crystal; space group; system; method; theoretical band gap [eV]; measured
enargite Cu3AsS4; -; +1% biaxial strain in (001), no Poisson relaxation; PBE; 0.00; unstrained Cu3AsS4 (Pmn21): band gap 1.24 eV
GaSc5N6; Amm2; -; LAK; 1.39; -
InAl3As4; Pm; -; PBEsol; 1.14; -
FeLa2BiO6; R-3; -; PBE; 0.19; -